Simulation summary

With PBE, we obtain for hexagonal MoSi2 a bulk modulus B0 of 207 GPa. Measurements on MoSi2 (tetragonal, I4/mmm) find a bulk modulus of 188.7 GPa (298 K, about 95% dense, 5.966 g/cc).

With MACE-MPA-0 (machine-learned potential), we obtain for Ti6BSi2 (space group P-62m) (+0.8% biaxial strain in the (0001) plane) an average volume per atom of 14.7 Å3/atom. In the lab, unstrained Ti6BSi2 (P-62m) shows a volume of 14.86 Å³/atom (diffraction).

Calculations on VNbCN (space group R3m) with BLYP (remark: doubtful: it includes the strain energy of another functional's geometry) yield a ΔEf of -0.75 eV per atom.

Calculations on ordered Ca0.5Ba0.5ZrO3 (space group P4/mmm) with PBE yield a theoretical direct band gap of 3.529 eV.

With rev-vdW-DF2, we obtain for Al2B4N3Sb3 (space group Amm2) (remark: doubtful: it relaxed to a cell whose proportions differ from the given one's by over 8%) an average volume per atom of 16.1 Å3/atom.

Calculations on CsMoF3 (space group Pm-3m) with PBEsol yield a theoretical Eg of 0.00 eV.

With PBE, we obtain for ScVMnOs (space group F-43m) (remark: doubtful) an average DOS within approximately ±0.2 eV of the Fermi level of 0.672 states/eV per atom, a mean carrier speed at the Fermi energy of 3.637 10⁵ m/s, a spin polarisation in the vicinity of the Fermi level of -62.77 % and a largest single-site spin moment (m_max) of 1.546 μ_B.

With PBEsol, we obtain for rutile TiO2 (space group P42/mnm) (+2.4% biaxial strain in the (001) plane) a wavenumber of the lowest-lying optical phonon at the Brillouin zone centre (negative if imaginary) of -83.50 cm-1, a mean high-frequency relative permittivity of 7.812 and a n_avg (long-wavelength limit, mean over directions) of 2.795. Experiment gives unstrained TiO2 (rutile, P42/mnm) an electronic permittivity of 7.37 (weighted mean over directions) and a refractive index of 2.71 (pigment).

Calculations on Hg3PAs (space group P-6m2) with PBE+D3 yield an average volume per atom of 26.3 Å3/atom.

With PBE, we obtain for VMn2Al (space group Pm-3m) (remark: doubtful) a theoretical Eg of 0.00 eV.

Calculations on AuInO2 (space group R-3m) (on the lattice of AgInO2) with PBEsol+D3(BJ) yield a theoretical Eg of 0.00 eV.

Calculations on Pd3Bi2AlCl2 (space group I-4m2) (at 0.5 GPa) with PBE+D3(BJ) yield a volume strain εV of -1.162 %.

With MACE-MPA-0 (machine-learned potential), we obtain for Pt2Al3 (space group P-3m1) (-1.6% biaxial strain in the (0001) plane) an E(ε) − E(0) of 6.518 meV/atom and a half-trace of the in-plane stress tensor (compression negative) of -4.064 GPa.

With PET-MAD-S 1.6 (machine-learned potential), we obtain for ordered LiTa0.5Nb0.5O3 (space group R3) (+1.6% uniaxial strain along [11-20]) an E(ε) − E(0) of 1.538 meV/atom and a uniaxial tensile stress (negative in compression) of 2.879 GPa.

With PBEsol, we obtain for Ti3Hg (space group Pm-3m) an average volume per atom of 17.0 Å3/atom. When it is measured, the volume is 18.07 Å³/atom (diffraction).

With PBE, we obtain for FePt2Ni (space group P4/mmm) a net magnetization of 1.18 μB/atom.

Calculations on ScGa2Y3N6 (space group Cm) (on the lattice of ScGa2In3N6) with PBEsol (remark: without LO-TO splitting) yield a highest phonon wavenumber at q = 0 (without LO–TO splitting) of 726 cm-1.

With GFN1-xTB (tight binding), we obtain for ZnGa6SiN8 (space group Pm) a bulk modulus B0 of 95 GPa.

With LDA, we obtain for ordered Hf0.5Zr0.25Ti0.25N (space group Cmmm) (at 2 GPa) an average DOS within approximately ±0.2 eV of the Fermi level of 0.348 states/eV per atom.

Calculations on BaZrSi2O7 (space group Imma) with SevenNet-l3i5+D3(BJ) (machine-learned potential) yield a polycrystalline shear modulus in the Voigt-Reuss-Hill approximation of 95.40 GPa and a Young's modulus (Voigt–Reuss–Hill average) of 249.9 GPa.

With PBEsol, we obtain for Mg2Zn3O5 (space group Imm2) (-3% uniaxial strain along [100]) a longest center-to-vertex distance in the O coordination polyhedron of 1.977 Å and a mean transverse normal strain of 1.069 %.

Calculations on CsKAgAuCl6 (space group F-43m) with r2SCAN+rVV10 yield an average volume per atom of 26.1 Å3/atom.

With r2SCAN+D3(BJ), we obtain for WAsI (space group Pm) (-4.5% biaxial strain in the (001) plane, other dimensions held) an average DOS within approximately ±0.4 eV of the Fermi level of 0.440 states/eV per atom, an E(ε) − E(0) of 59.15 meV/atom and a half-trace of the in-plane stress tensor (compression negative) of -9.709 GPa.

Calculations on TaW3CN3 (space group P3m1) with PET-OMat-S (machine-learned potential) yield a polycrystalline shear modulus in the Voigt-Reuss-Hill approximation of 162.7 GPa, a Young's modulus (Voigt–Reuss–Hill average) of 422.3 GPa, an elastic constant C11 of 610.6 GPa, an elastic constant C12 of 201.6 GPa, an elastic constant C13 of 215.9 GPa and an elastic constant C33 of 639.9 GPa.

With BLYP, we obtain for a 2D sheet of MoS2 (+2.4% biaxial strain in its plane) a wavenumber of the lowest-lying optical phonon at the Brillouin zone centre (negative if imaginary) of 252.9 cm-1.

Calculations on SrBaTi2O6 (space group P4/mmm) with PBEsol yield an electron effective mass of 0.56 m0.

With PBE, we obtain for ordered VSSe0.5Te0.5 (space group P3m1) an average DOS within approximately ±0.2 eV of the Fermi level of 0.562 states/eV per atom, a spin polarisation in the vicinity of the Fermi level of -57.74 % and a largest single-site spin moment (m_max) of 1.248 μ_B.

Calculations on YAlO3 (space group Imma) (+2% biaxial strain in the (001) plane) with MACE-MPA-0 (machine-learned potential) yield an average volume per atom of 10.7 Å3/atom. Experiment gives unstrained YAlO3 (P63/mmc) a volume of 12.34 Å³/atom (diffraction).

Calculations on MgZrOs2C4 (space group P4mm) with PET-OMAD-S (machine-learned potential) yield a polycrystalline shear modulus in the Voigt-Reuss-Hill approximation of 57.91 GPa, a Young's modulus (Voigt–Reuss–Hill average) of 159.1 GPa, an elastic constant C11 of 328.2 GPa, an elastic constant C12 of 154.5 GPa, an elastic constant C13 of 161.8 GPa and an elastic constant C33 of 277.8 GPa.

Calculations on W3VS5Se3 (space group P3m1) (+3% biaxial strain in the (0001) plane) with rev-vdW-DF2 yield a net magnetization of 0.06 μB/atom.

Calculations on HfTaNbN3 (space group Imm2) with optB88-vdW (remark: doubtful: it includes the strain energy of another functional's geometry) yield a ΔEf of -1.52 eV per atom.

With LDA, we obtain for CrTiCN (space group Cm) (+3.6% biaxial strain in the (001) plane) a net magnetization of 0.00 μB/atom.